| compound | space group | system | measured | theory | result |
|---|---|---|---|---|---|
| Ca₂Zn₃Al | No. 8 | silver on the zinc site (site 1 of 3), doped with 8.33% silver | - | r²SCAN+SOC | density of states within about 0.4 eV of the Fermi level 0.450 states/eV per atom |
| YSc₃AlN₅ | No. 44 | - | - | HSE06 | lattice constant a 3.168 Å; lattice constant b 4.562 Å; lattice constant c 15.89 Å; density 4.640 g/cm³; mean distance to the nearest neighbour 2.186 Å; mean distance from Al to its 6 nearest neighbours 2.200 Å |
| RbCO₂ | No. 55 | - | a = 6.295, b = 11.288, c = 3.622 Å (diffraction, on the paper's own axes) | HSE06 | lattice constant a 6.338 Å; lattice constant b 11.38 Å; lattice constant c 3.670 Å |
| Ru₅Ir | No. 189 | - | - | PBEsol | volume 13.4 Å³ per atom |